Li₆OsO₆ in R-3, No. 148 by r²SCAN => formation energy -1.87 eV/atom
CaVMoO₆ in Cc, No. 9 by r²SCAN+U => formation energy -2.50 eV/atom
CuCoMnSe3 in P21/m by r²SCAN+rVV10 => formation energy -0.39 eV/atom
TiPdPtCu in F-43m, No. 216 by r²SCAN => formation energy -0.61 eV/atom
Pb₂GdSbO₆ in C2/m, No. 12 by r²SCAN => formation energy -2.02 eV/atom
NiTa₄Te₄ in Pbam, No. 55 by r²SCAN+rVV10 => formation energy -0.39 eV/atom
Cd₂(SO₄)(OH)₂ in C2/c, No. 15 by r²SCAN => formation energy -1.40 eV/atom
Ca₆RhAg₅ in Cmmm, No. 65 by r²SCAN => formation energy -0.29 eV/atom
In₂CrF₆ in P-1, No. 2 by r²SCAN+U => formation energy -2.56 eV/atom
ordered HfGa₀.₅Al₂.₅ in Pbam, No. 55 by r²SCAN => formation energy -0.40 eV/atom
MnPt₂Zn in Pmmm, No. 47 by r²SCAN => formation energy -0.70 eV/atom
CuNiP₂O₇ in P-1, No. 2 by r²SCAN+U => formation energy -2.02 eV/atom
Rb₂SmErS₄ in P2/m, No. 10 by r²SCAN+rVV10 => formation energy -2.16 eV/atom
SrCaZnGe in F-43m, No. 216 by r²SCAN => formation energy -0.47 eV/atom
Sc₄Pd₂Al in R-3m, No. 166 by r²SCAN => formation energy -0.60 eV/atom
La2Rh3ZnAs4 in P-4m2 by r²SCAN => formation energy -0.98 eV/atom
Ba2PdPtO6 in P-3m1 by r²SCAN => formation energy -1.67 eV/atom
Mn₂Ga₃ in P-3m1, No. 164 by r²SCAN => formation energy -0.15 eV/atom
RhPdPt₂ in P4/mmm, No. 123 by r²SCAN => formation energy 0.00 eV/atom
Sr₅Al₂Sn₅ in C2/m, No. 12 by r²SCAN => formation energy -0.57 eV/atom
Sc4AuSbO in Cmcm by r²SCAN => formation energy -1.53 eV/atom
Ba₂CaYSe₄ in P2/m, No. 10 by r²SCAN+rVV10 => formation energy -2.27 eV/atom
Ca₂AuTe in Cmcm, No. 63 by r²SCAN+rVV10 => formation energy -1.28 eV/atom
Sc₄Mg in I4/mmm, No. 139 by r²SCAN => formation energy 0.01 eV/atom
C₁₂H₁₁Br₂NO₄ in P-1, No. 2 by r²SCAN+rVV10 => formation energy -0.28 eV/atom
Ta₂Mn in Cmcm, No. 63 by r²SCAN => formation energy -0.03 eV/atom
SrNi2Al9 in P6/mmm by r²SCAN => formation energy -0.38 eV/atom
LaNiPdSbAs in P4/nmm, No. 129 by r²SCAN => formation energy -0.89 eV/atom
ScMg14Zr in P4/mmm by r²SCAN => formation energy 0.02 eV/atom
Ni3In7 in Im-3m by r²SCAN => formation energy -0.18 eV/atom [measured: formation enthalpy = -176.9 kJ/mol (298.15 K, experimental value quoted from Schmid)]
Rb₃FeBr₅ in Ibam, No. 72 by r²SCAN+U+rVV10 => formation energy -1.62 eV/atom
RbO₃ in P2₁/c, No. 14 by r²SCAN => formation energy -0.67 eV/atom